Calculated properties

W₂RuPt [Pmm2, no. 25] | DFT-r2SCAN | density of states within about 0.2 eV of the Fermi level: 0.733 states/eV per atom | mean Fermi velocity: 4.411 10⁵ m/s
TiVC₂ [R-3m, no. 166], -3% biaxial strain in the (11-20) plane, other dimensions held | DFT-PBE | density of states within about 0.2 eV of the Fermi level: 0.383 states/eV per atom | mean Fermi velocity: 4.292 10⁵ m/s | mean in-plane stress, positive in tension: -23.82 GPa
cubic SrRuO₃ | DFT-r2SCAN (remark: doubtful) | density of states within about 0.2 eV of the Fermi level: 0.236 states/eV per atom | largest spin moment on one atom: 1.153 μB | energy relative to the I4/mcm structure: 21.93 meV/atom [measured: SrRuO3 (Pnma): ordered moment 1.4 μB (for Ru, neutron powder diffraction)]
AgInSe2 [R-3m] | DFT-PBEsol | density of states within about 0.2 eV of the Fermi level: 0.364 states/eV per atom | mean Fermi velocity: 4.677 10⁵ m/s | energy relative to the I-42d structure: 45.59 meV/atom
MnNiAl₂ [P4/mmm, no. 123] | DFT-PBEsol | density of states within about 0.2 eV of the Fermi level: 0.478 states/eV per atom | mean Fermi velocity: 4.198 10⁵ m/s | spin polarisation near the Fermi level: -18.52 % | largest spin moment on one atom: 2.203 μB
SrRu2As2 [I4/mmm] | DFT-PBE | density of states within about 0.2 eV of the Fermi level: 0.339 states/eV per atom
β-Bi₂Pd, -3.6% uniaxial strain along [110], other dimensions held | PBE+D3(BJ) | density of states within about 0.2 eV of the Fermi level: 0.386 states/eV per atom | mean Fermi velocity: 9.351 10⁵ m/s | energy relative to the unstrained cell: 10.57 meV/atom | uniaxial stress, positive in tension: -3.983 GPa
Ag₂AuCl₃ [P-3m1, no. 164] | WC (remark: doubtful) | density of states within about 0.2 eV of the Fermi level: 0.045 states/eV per atom
PtCoGeSi [Pm, no. 6], at 7.5 GPa | DFT-PBEsol | density of states within about 0.2 eV of the Fermi level: 0.248 states/eV per atom
KNaPb₇ [P3m1, no. 156] | DFT-PBE | density of states within about 0.2 eV of the Fermi level: 0.581 states/eV per atom
anti-CdI2-type Ti₂O | DFT-PBEsol | density of states within about 0.2 eV of the Fermi level: 0.367 states/eV per atom | mean Fermi velocity: 3.619 10⁵ m/s | Drude plasma energy (mean over directions): 3.611 eV | Drude plasma energy (in the basal plane): 2.962 eV | Drude plasma energy (along c): 4.644 eV | resistivity times mean free path, ρλ (mean over directions): 16.38 10⁻¹⁶ Ω m²
MoTaCSi [R3m, no. 160] | revTPSS | density of states within about 0.2 eV of the Fermi level: 0.786 states/eV per atom | mean Fermi velocity: 3.778 10⁵ m/s
AuInTe2 [R-3m] | DFT-PBE | density of states within about 0.2 eV of the Fermi level: 0.553 states/eV per atom | mean Fermi velocity: 7.836 10⁵ m/s
CoNiGeSi [P2₁/m, no. 11] | DFT-PBE | density of states within about 0.2 eV of the Fermi level: 0.391 states/eV per atom
Hf₂TiC₃ [I4/mmm, no. 139] | r2SCAN+SOC | density of states within about 0.2 eV of the Fermi level: 0.122 states/eV per atom
Hf₂CoNiSi₂ [R3m, no. 160] | revTPSS | density of states within about 0.2 eV of the Fermi level: 1.052 states/eV per atom | spin polarisation near the Fermi level: -34.32 % | largest spin moment on one atom: 0.468 μB
TaVN₂ [P4/mmm, no. 123] | DFT-PBE | density of states within about 0.2 eV of the Fermi level: 0.584 states/eV per atom | mean Fermi velocity: 5.041 10⁵ m/s | spin polarisation near the Fermi level: 31.22 % | largest spin moment on one atom: 1.425 μB
TaNbN2 [P-6m2] | vdW-DF-cx (remark: doubtful) | density of states within about 0.2 eV of the Fermi level: 0.066 states/eV per atom
KCuMoN₂ [P-4m2, no. 115], -1.5% uniaxial strain along [100], other dimensions held | BLYP | density of states within about 0.2 eV of the Fermi level: 0.552 states/eV per atom
VReS₃Te [P3m1, no. 156] | vdW-DF-cx | density of states within about 0.2 eV of the Fermi level: 0.730 states/eV per atom | spin polarisation near the Fermi level: -24.59 % | largest spin moment on one atom: 0.596 μB
rock-salt TaC [Fm-3m, no. 225] | LAK | density of states within about 0.2 eV of the Fermi level: 0.301 states/eV per atom | mean Fermi velocity: 10.18 10⁵ m/s
SnCdSeTe [P4/mmm, no. 123] | LAK | density of states within about 0.2 eV of the Fermi level: 0.152 states/eV per atom | mean Fermi velocity: 7.664 10⁵ m/s
Hg3InGa2C3 [P-62m] | DFT-PBEsol (remark: doubtful) | density of states within about 0.2 eV of the Fermi level: 0.188 states/eV per atom
WTiO₄ [Cmmm, no. 65], +2.4% uniaxial strain along [001] | SCAN | density of states within about 0.2 eV of the Fermi level: 0.665 states/eV per atom
Cu [Fm-3m, no. 225] | DFT-PBE | density of states within about 0.2 eV of the Fermi level: 0.304 states/eV per atom | mean Fermi velocity: 10.91 10⁵ m/s | shear modulus (Hill average): 50.41 GPa | Young's modulus (Hill average): 134.9 GPa | elastic constant C11: 173.9 GPa | elastic constant C12: 121.6 GPa [measured: shear modulus 47 GPa (298 K), Young's modulus 129.8 GPa (298 K, OFHC grade), C11 176.2 GPa (single crystal, extrapolated to 0 K), C12 121 GPa (fcc, single crystal, 298 K)]
Ni2SeO [P4/mmm] | PW91 | density of states within about 0.2 eV of the Fermi level: 0.830 states/eV per atom | mean Fermi velocity: 4.331 10⁵ m/s | spin polarisation near the Fermi level: -21.98 % | largest spin moment on one atom: 1.021 μB
LuNbSe₄ [P-6m2, no. 187] | PBE+D3(BJ) | density of states within about 0.2 eV of the Fermi level: 1.067 states/eV per atom
ordered Hf₀.₅Zr₀.₅N [C2/m, no. 12], +0.8% biaxial strain in the (010) plane | DFT-PBEsol | density of states within about 0.2 eV of the Fermi level: 0.314 states/eV per atom | energy relative to the unstrained cell: 2.373 meV/atom | mean in-plane stress, positive in tension: 4.273 GPa
MnAs [P6₃/mmc, no. 194], started as P63/mmc | DFT (LDA) | density of states within about 0.2 eV of the Fermi level: 0.918 states/eV per atom | mean Fermi velocity: 3.176 10⁵ m/s | spin polarisation near the Fermi level: -30.76 % | largest spin moment on one atom: 1.952 μB | energy relative to the Pnma structure: 117.4 meV/atom [measured: ordered moment 2.7 μB (NiAs type, powder, for Mn, 293 K, magnetic form factor extrapolated to zero scattering vector, neutron diffraction)]
TiVSi4 [F222], -3.6% biaxial strain in the (100) plane, other dimensions held | DFT-PBE | density of states within about 0.2 eV of the Fermi level: 0.283 states/eV per atom | energy relative to the unstrained cell: 50.36 meV/atom | mean in-plane stress, positive in tension: -18.11 GPa
BaPd₂P₂ [P4/mmm, no. 123], at 2 GPa | DFT-PBEsol | density of states within about 0.2 eV of the Fermi level: 0.335 states/eV per atom
Li4Mg [C2/m] | PBE+D3(BJ) | density of states within about 0.2 eV of the Fermi level: 0.501 states/eV per atom